{"formula": "CsNbB2O6", "sg": "Cm", "xc": "DFT (r2SCAN)", "volume [Å³ per atom]": 14.9, "observed": "CsNbB2O6 (Pmn21): volume 14.58 Å³/atom (diffraction)"}
{"formula": "SrHg2BeS4", "sg": "I-42m", "xc": "DFT (r2SCAN)", "volume [Å³ per atom]": 22.1}